We ran PBEsol on Mg3FeF8 (Cmmm) and found that its bulk modulus B is 103 GPa. We ran PBEsol on 3C-silicon carbide (F-43m, No. 216) (under biaxial strain of +0.5% in the (001) plane) and found that its volumetric mass density is 3.195 g cm⁻³, its average nearest-neighbor distance is 1.892 Å, its minimum first-shell distance around Si is 1.892 Å, its distance from Si to its farthest first-shell neighbor is 1.892 Å and its lattice strain Δd/d0 of the (001) planes is -0.354 %. Experimentally, unstrained SiC (cubic, F-43m) has a density of 3.2 g/cm³ (298 K). We ran PBE on HfMoN2 (P-6m2, No. 187) and found that its D(E) averaged from about 0.2 eV below to about 0.2 eV above EF is 0.279 states/eV per atom and its average vF is 2.341 10⁵ m/s. When SrMgBr4 (R-3m) is calculated with PBE, the hole conductivity effective mass (directional harmonic mean) is 1.203 m_0. When diiron phosphide (Fm-3m, No. 225) is calculated with PBE, the D(E) averaged from about 0.2 eV below to about 0.2 eV above EF is 1.121 states/eV per atom, the average vF is 3.137 10⁵ m/s, the spin polarisation in the vicinity of the Fermi level is -65.29 % and the largest atomic spin magnetic moment is 1.082 Bohr magnetons. Measurements on Fe2P (P-62m) find an ordered moment of 2.2 μB (for Fe, the largest, at the site with five P neighbours, by neutron diffraction). When YSc2N3 (C2/m) is calculated with PBEsol, the volumetric mass density is 5.008 g cm⁻³, the average nearest-neighbor distance is 2.264 Å, the unit-cell edge length a is 5.640 Å, the b-axis length is 9.772 Å, the c is 5.635 Å and the conventional-cell β is 109.5 degrees. We ran PBEsol on alpha-Sr2CrO4 (remark: not the ground state; doubtful) and found that its D(E) averaged from about 0.4 eV below to about 0.4 eV above EF is 0.484 states/eV per atom. We ran r2SCAN on Al6Sb5As (Pm) (-1.5% uniaxial strain along [100]) and found that its theoretical bandgap is 0.98 eV.